Benchmark for C2O4N4S3 (C2/c)

Volume
- calculated, r²SCAN+D3(BJ): 14.91 Å³/atom
- calculated, HSE06+D3: 15.71 Å³/atom
- calculated, r²SCAN+rVV10: 14.63 Å³/atom
- calculated, PET-OMAD-S+D3(BJ) (machine-learned potential): 14.61 Å³/atom
- calculated, DFT (LDA): 13.73 Å³/atom
- calculated, MACE-MPA-0+D3(BJ) (machine-learned potential): 15.8 Å³/atom
- calculated, rVV10: 14.85 Å³/atom
- calculated, r²SCAN+D3(BJ)-ATM: 15.06 Å³/atom
- calculated, HSE06+D3(BJ): 15.31 Å³/atom
- measured: 15.61 Å³/atom (293 K, diffraction)